{"formula": "hexagonal CdSe", "case": "V_Se^0, 36-atom supercell", "xc": "PBEsol", "mean radial shift ⟨Δr⟩ of the defect's first neighbours (negative if inward) [angstrom]": -0.310, "displacement d_max of the most displaced host atom [angstrom]": 0.749}
{"formula": "monoclinic HfO2", "xc": "HSE06@PBE", "theoretical smallest direct gap [eV]": 6.015, "expt.": "smallest direct gap = 5.61 eV (monoclinic, powder, 300 K, diffuse reflectance)"}
{"formula": "(001) γ-Ni surface", "case": "5.2 Å thick film", "xc": "EAM (force field)", "surface energy σ [J/m²]": 1.87, "expt.": "Ni (Fm-3m): mean surface energy = 2.28 J/m² (solid-vapor surface)"}
{"formula": "rock-salt RbH", "xc": "PBEsol", "average volume per atom [Å³ per atom]": 26.0, "expt.": "volume = 27.50 Å³/atom (diffraction)"}